First-principles data

Q: What does DFT-HSE06 give for monoclinic Ti2Co3Ir2Pt (space group C2/m, no. 12)?
A: The volume per atom is 12.9 Å^3/atom.

Task: estimate the DFT-PBEsol result for monoclinic HfTaNb4B8 (space group C2/m, no. 12).
Answer: volume per atom 10.4 Å^3/atom

Q: What does DFT-r2SCAN give for orthorhombic LaNi3Zn2 (space group Cmcm, no. 63)?
A: The volume per atom is 16.0 Å^3/atom.

Task: estimate the DFT-PBEsol result for monoclinic MoIr4Cu3Al4 (space group C2, no. 5).
Answer: volume per atom 13.6 Å^3/atom

Task: estimate the PET-OMat-S (machine-learned potential) result for hexagonal LaPdIn (space group P-62m, no. 189).
Answer: volume per atom 24.7 Å^3/atom

Q: What does PET-OMat-S (machine-learned potential) give for tetragonal V4WIr5 (space group P4/mmm, no. 123)?
A: The volume per atom is 14.2 Å^3/atom.

Task: estimate the DFT-PBEsol result for tetragonal FePt4Zn (space group P4/mmm, no. 123).
Answer: volume per atom 14.1 Å^3/atom

Q: What does rMS-RPBEl give for monoclinic CsGaO2 (space group C2/m, no. 12)?
A: The volume per atom is 15.2 Å^3/atom.

Q: What does DFT-r2SCAN give for monoclinic BaZnHgAlGe (space group C2, no. 5)?
A: The volume per atom is 23.5 Å^3/atom.

Task: estimate the DFT-r2SCAN result for hexagonal Mg3Y3IrZn2 (space group P-62m, no. 189).
Answer: volume per atom 22.2 Å^3/atom

Task: estimate the DFT-r2SCAN result for RbMgIrCl6 (space group P312).
Answer: volume per atom 28.4 Å^3/atom

Task: estimate the DFT-PBEsol result for monoclinic ordered Cs0.5Rb0.5GdSe2 (space group P2/m, no. 10).
Answer: volume per atom 31.1 Å^3/atom

Q: What does DFT-r2SCAN give for tetragonal gallium arsenide (space group P4_2/mnm, no. 136)?
A: The volume per atom is 24.0 Å^3/atom.
When GaAs (F-43m) is measured, the volume is 22.59 Å³/atom (diffraction).

Task: estimate the DFT-r2SCAN result for cubic Ru5Pt3Al8 (space group Pm-3m, no. 221).
Answer: volume per atom 13.4 Å^3/atom

Task: estimate the SevenNet-l3i5 (machine-learned potential) result for tetragonal VCr2Mn3 (space group P4/mmm, no. 123).
Answer: volume per atom 11.8 Å^3/atom

Q: What does GAM give for monoclinic ordered Rb0.5K0.5GeH3 (space group Pm, no. 6)?
A: The volume per atom is 19.4 Å^3/atom.

Task: estimate the r2SCAN+D3(BJ) result for trigonal Sn3S5Se (space group P31m, no. 157).
Answer: volume per atom 23.6 Å^3/atom

Task: estimate the DFT-r2SCAN result for CaSnO3 (space group Cmcm).
Answer: volume per atom 12.2 Å^3/atom
Experiment gives CaSnO3 (Pm-3m) a volume of 10.97 Å³/atom (diffraction).

Q: What does DFT-PBEsol give for rhombohedral InSbSnS (space group R3m, no. 160)?
A: The volume per atom is 29.8 Å^3/atom.

Q: What does PET-MAD-S 1.6 (machine-learned potential) give for trigonal MgPd3Cu2 (space group P-3m1, no. 164)?
A: The volume per atom is 14.0 Å^3/atom.

Q: What does DFT-PBEsol give for FeSeS (space group P21/c)?
A: The volume per atom is 14.4 Å^3/atom.

Q: What does DFT-PBEsol give for B1 lanthanum monoselenide?
A: The volume per atom is 27.3 Å^3/atom.
Experiment gives it a volume of 27.65 Å³/atom (diffraction).

Q: What does MACE-MPA-0 (machine-learned potential) give for Ta4N5 (space group I4/m)?
A: The volume per atom is 11.3 Å^3/atom.

Task: estimate the DFT-PBEsol result for Ti5Pt4Pd (space group P4/mmm).
Answer: volume per atom 15.0 Å^3/atom

Q: What does r2SCAN+D3(BJ) give for monoclinic Nb3VS10 (space group Pm, no. 6)?
A: The volume per atom is 27.0 Å^3/atom.

Q: What does DFT-PBEsol give for tetragonal V2Ir3Al (space group P4/mmm, no. 123)?
A: The volume per atom is 13.5 Å^3/atom.

Task: estimate the MACE-MPA-0 (machine-learned potential) result for tetragonal Co2ZnGe (space group P4/mmm, no. 123).
Answer: volume per atom 11.9 Å^3/atom

Q: What does PET-OMAD-S (machine-learned potential) give for V3Ru (space group Fm-3m)?
A: The volume per atom is 12.9 Å^3/atom.

Task: estimate the DFT-PBEsol result for orthorhombic Ni4PdAg3 (space group Fmmm, no. 69).
Answer: volume per atom 13.2 Å^3/atom

Q: What does MACE-MPA-0 (machine-learned potential) give for Co3AgCu2 (space group Pm)?
A: The volume per atom is 12.5 Å^3/atom.

Q: What does DFT-r2SCAN give for tetragonal SrNbIr (space group P4/nmm, no. 129)?
A: The volume per atom is 25.5 Å^3/atom.

Q: What does DFT-r2SCAN give for tetragonal TaW2Mo (space group P4mm, no. 99)?
A: The volume per atom is 16.3 Å^3/atom.